DFT results

Compound & Space group & measured & Theory & Result \\
\hline
caesium hexafluorohafnate & P-3m1, trigonal & volume = 19.65 Å³/atom (diffraction) & r2SCAN meta-GGA & V/N 19.5 A^3/atom \\
NaBaSb & P-62m, hexagonal & - & vdW-DF3-opt2 & density ρ 4.52 g/cc; formation energy ΔE_cp relative to the most competing phases -86 meV per atom \\